Formula & Symmetry & System & Theory & Remark & Result & expt. \\
\hline
Ag$_2$ClI & No. 166 & - & PET-OMat-S (machine-learned potential) & - & min. optical phonon freq. at Γ (imag. as negative) -25.08 cm^-1 & - \\
KLaNb$_2$O$_6$ & No. 123 & - & PBE & - & cell parameter a 4.072 Å; unit cell dimension c 8.046 Å; density 5.723 g/cc; average nearest-neighbor distance ⟨d$_{NN}$⟩ 2.183 Å & - \\
Zr2FePt3 & R-3m & - & PBEsol & - & electronic DOS in a window of about ±0.2 eV centered on the Fermi energy 1.025 states/eV per atom; spin polarisation in the vicinity of the Fermi level -41.68 %; largest atomic spin magnetic moment 2.318 Bohr magnetons & - \\
NaLaZr$_2$O$_6$ & No. 44 & - & PBEsol & without LO-TO splitting & top zone-centre optical mode 780 cm^-1 & - \\
SnSi$_7$C$_8$ & No. 156 & (0001) plane strained biaxially by -1.2% & PBEsol & - & cell volume per atom 11 A^3/atom & - \\
ScAl$_6$C$_2$Te$_2$ & No. 6 & - & PBEsol & - & average first-shell bond length around the Al site 2.114 Å & - \\
beta-CsCl & - & - & PBEsol & - & cell parameter a 6.889 Å; density 3.421 g/cc; average nearest-neighbor distance ⟨d$_{NN}$⟩ 3.444 Å & a = 7.1 Å (β (B1), above 730 K), density = 3.23 g/cm³ (halite type, high-temperature phase) \\
In$_2$GaAl$_2$P$_5$ & No. 160 & - & SevenNet-l3i5 (machine-learned potential) & - & formation energy from the elements -0.4 eV/atom & - \\
MgZnO$_2$ & No. 156 & uniaxial [0001] strain of -1.6% & PBE & - & cell volume per atom 12 A^3/atom & - \\
CdBr$_2$ & - & 2D slab & PBE & - & average nearest-neighbor distance ⟨d$_{NN}$⟩ 2.825 Å; thickness between the outermost atoms 3.138 Å; cell parameter a 4.068 Å; Cd-site bond length averaged over the 6 nearest neighbours 2.825 Å & - \\
alpha-CaF$_2$ & - & uniaxial [001] strain of -0.5% & MACE-MPA-0 (machine-learned potential) & - & cell volume per atom 14 A^3/atom & unstrained CaF2 (Fm-3m): volume = 13.50 Å³/atom (100 K, diffraction) \\
RbScHf2O6 & Amm2 & at 7.5 GPa & PBE & - & cell volume per atom 13 A^3/atom & - \\
inverse perovskite LiBaF$_3$ & - & - & MACE-MPA-0+D3(BJ) (machine-learned potential) & - & min. optical phonon freq. at Γ (imag. as negative) 131.7 cm^-1 & - \\
cubic perovskite YAlO3 & Pm-3m & - & PBEsol & - & C$_{44}$ 153.0 GPa & - \\
Ga$_2$AlAs$_3$ & No. 156 & (0001) plane strained biaxially by +0.8% & PET-OMAD-S+D3(BJ) (machine-learned potential) & - & strain energy E$_s$ 1.365 meV atom⁻¹; half-trace of the in-plane stress tensor (compression negative) 1.210 GPa & - \\
GaTe & - & 2D slab & CHGNet 0.3.0+D3(BJ) (machine-learned potential) & without LO-TO splitting & top zone-centre optical mode 193 cm^-1 & - \\